DFT results

| crystal | space group | system | expt. | method | remark | result |
|---|---|---|---|---|---|---|
| InPbCsCl6 | P312, #149 | - | - | HSE06 | - | enthalpy of formation -1.48 eV atom⁻¹ |
| Al2Ga2N3P | P3m1, #156 | +1.6% uniaxial strain along [1-100] | - | r2SCAN | - | near-Fermi-level density of states (DOS, window half-width ≈ 0.2 eV) 0.036 states/eV per atom; ΔE vs. the undeformed cell 2.362 meV per atom; σ_uniaxial (tensile > 0) 3.677 GPa |
| AgAl5Ti2 | Amm2, #38 | - | - | PBEsol+SOC | doubtful: it includes the strain energy of another functional's geometry | enthalpy of mixing ΔH_mix from the P63/mmc end members TiAg3 and TiAl3 -49.92 meV per atom |
| InHgSe | P-6m2, #187 | - | - | LDA | doubtful: it includes the strain energy of another functional's geometry | enthalpy of formation -0.14 eV atom⁻¹ |
| PdAuCa2 | Fm-3m, #225 | - | - | PET-OMat-S (machine-learned potential) | - | lowest optical phonon frequency at Γ (imaginary shown as negative) 48.44 cm-1 |
| Ge3C | Imm2, #44 | - | - | PBEsol | - | near-Fermi-level density of states (DOS, window half-width ≈ 0.2 eV) 0.284 states/eV per atom |
| InNaAg2I4 | P2/m, #10 | - | - | PET-MAD-S 1.6 (machine-learned potential) | - | enthalpy of formation -0.72 eV atom⁻¹ |
| Ag3AlGa2O6 | C2/m | +2% uniaxial strain along [001] | - | MS1 | - | ΔE vs. the undeformed cell 3.177 meV per atom; σ_uniaxial (tensile > 0) 4.264 GPa |
| NbLu2PO8 | P-42m, #111 | - | - | PBEsol | - | volume per atom 11.0 Å³ per atom |
| SrSi2-type BaSi2 | - | -1.2% biaxial strain in the (001) plane | BaSi2 (orthorhombic, Pnma): highest zone-centre phonon = 486 cm⁻¹ (film, Raman microscopy) | PBEsol+D3(BJ)-ATM+SOC | without LO-TO splitting | highest optical phonon frequency at Γ 405 cm-1 |
| Cd2Rh3Sb | P-3m1, #164 | - | - | PBEsol | - | lowest optical phonon frequency at Γ (imaginary shown as negative) 84.84 cm-1 |
| ordered NiGa0.5Al0.5 | P4/mmm, #123 | - | - | WC | - | near-Fermi-level density of states (DOS, window half-width ≈ 0.2 eV) 0.407 states/eV per atom; avg. Fermi velocity vF 6.967 10⁵ m/s |
| SnHgSe | P3m1, #156 | - | - | PBEsol | - | volume per atom 26.3 Å³ per atom |
| GaAlPSb | Cc, #9 | - | - | DD-RSH-CAM | - | theoretical Eg 1.73 eV |
| InCsSe2 | I-4m2, #119 | on the lattice of CsInTe2 | - | r2SCAN | - | theoretical lowest direct band-gap energy E_dir 0.914 eV |
| β-Ge3N4 | P6_3/m, #176 | - | - | PET-MAD-S 1.6 (machine-learned potential) | - | volume per atom 12.3 Å³ per atom |